With mTASK, we obtain for MgZrAu (space group P4/nmm) a density of states within about 0.2 eV of the Fermi energy of 0.290 states/eV per atom.

In the lab, W2B (I4/mcm) at ambient pressure shows a volume of 12.26 Å³/atom (diffraction). Calculations on W2B (space group No. 140) (at a pressure of 9 GPa) with PBEsol yield a V/N of 11.8 A^3/atom.

With HSEsol, we obtain for SnSi8C (space group R3m) (-1.6% uniaxial strain along [11-20]) a V/N of 18.9 A^3/atom.

Calculations on Ag4Co (space group Ibam) (+1.5% uniaxial strain along [100]) with r2SCAN yield a density of states within about 0.2 eV of the Fermi energy of 0.417 states/eV per atom, a spin polarisation near the Fermi level of -36.46 %, a maximum atom-resolved spin moment of 1.992 Bohr magnetons, a strain energy of 0.432 meV per atom and a tension-positive uniaxial stress of 0.625 GPa.

Calculations on IrNi5 (space group C2/m) (-1.6% uniaxial strain along [001]) with PET-OMat-S (machine-learned potential) yield a V/N of 11.4 A^3/atom.

Calculations on SrV2O4 (space group Cmcm) with PBEsol yield an incompressibility of 122 GPa.

With PBEsol, we obtain for Y3Ru2In (space group No. 123) a V/N of 21.2 A^3/atom.

Calculations on post-perovskite MgGeO3 (space group No. 63) (at a pressure of 8 GPa) with r2SCAN yield an average electron effective mass of 0.33 mₑ.

With rVV10, we obtain for C4H6N4O3Se2 (space group No. 2) (at a pressure of 3 GPa) an average electron effective mass of 2.00 mₑ.

Calculations on GaAl4As4Sb (space group No. 44) (-0.75% isotropic strain within the (001) plane) with r2SCAN yield an average electron effective mass of 0.20 mₑ.

With rVV10, we obtain for C8H20AsLiO4 (space group No. 15) (at a pressure of 3 GPa) a lowest q = 0 optical phonon frequency ν_opt (minus sign if imaginary) of 44.46 cm-1.

Calculations on Ir4Rh2NiAl7 (space group No. 12) with r2SCAN yield a ΔE_f of -1.01 eV per atom.

Calculations on Y2Nb3FeGe4 (space group No. 21) with PBEsol yield a density of states within about 0.2 eV of the Fermi energy of 0.533 states/eV per atom, a spin polarisation near the Fermi level of 27.19 % and a maximum atom-resolved spin moment of 2.148 Bohr magnetons.

With WC, we obtain for B2 CoSi (ferromagnetic (001) planes stacked antiferromagnetically) (remark: doubtful: it includes the strain energy of another functional's geometry) an energy relative to the ferromagnetically initialized state of 2.15 meV per Co atom.

With PBEsol, we obtain for Ca2SnS2Se2 (space group No. 139) a density of states within about 0.2 eV of the Fermi energy of 0.405 states/eV per atom.

With r2SCAN, we obtain for MgNi2Al (space group No. 225) a density of states within about 0.2 eV of the Fermi energy of 0.561 states/eV per atom, a ⟨v_F⟩ of 5.770 10⁵ m/s, a Voigt–Reuss–Hill shear modulus of 60.30 GPa, a polycrystalline Young's modulus (Hill) of 157.7 GPa, an E − E(P4/mmm) of 18.93 meV per atom and a Voigt-Reuss-Hill Poisson ratio ν_VRH of 0.307.